{"compound": "KLiAgVTe4", "space_group": "I-4", "method": "GGA-PBEsol", "lowest ω_opt(Γ) (< 0 if imaginary) [cm^-1]": 22.92}
{"compound": "palmierite-type barium orthovanadate", "system": "(0001)-plane biaxial strain: -0.5%", "method": "r²SCAN", "cell parameter a [Å]": 5.761, "c-axis length [Å]": 21.42, "ρ_calc [g/cm3]": 5.194, "average nearest-neighbor distance ⟨d_NN⟩ [Å]": 1.929, "minimum distance from O to its nearest neighbors [Å]": 1.699, "first-shell O bond distance (max.) [Å]": 1.714, "measured": "unstrained Ba3V2O8 (R-3m): a = 5.785, c = 21.317 Å (powder X-ray diffraction), density = 5.14 g/cm³"}